Computed values

formula & space group & case & method & result & expt. \\
\hline
rhombohedral magnesium hexafluorogermanate & R-3, no. 148 & - & DFT-r2SCAN & electron Frohlich coupling 3.45; electron polaron binding 231 meV; electron polaron mass 1.4 m_e; mean longitudinal polar phonon 64 meV & - \\
monoclinic nickel(II) metaphosphate & C2/c, no. 15 & at a temperature of 600 K & r2SCAN+U & lattice thermal conductivity (a) 3.2 W/(m K); lattice thermal conductivity (b) 3.0 W/(m K); lattice thermal conductivity (c) 6.3 W/(m K) & - \\
hexagonal molybdenum monophosphide & P-6m2, no. 187 & - & DFT-r2SCAN & highest phonon frequency 443 cm-1; mean phonon frequency 289 cm-1; Debye temperature of the mean phonon frequency 555 K; widest phonon gap 21 cm-1; zero point energy 53.8 meV/atom; isochoric specific heat at 298 K 0.331 J/(g K) & Debye temperature = 573 K (hexagonal WC-type, single crystal, calorimetric, specific heat) \\
orthorhombic barium dibromide & - & - & r2SCAN+rVV10 and r2SCAN & strongest infrared line 85 cm-1; strongest infrared line's intensity 57.6 km/mol; total infrared intensity 283 km/mol; highest polar longitudinal frequency 171 cm-1 & - \\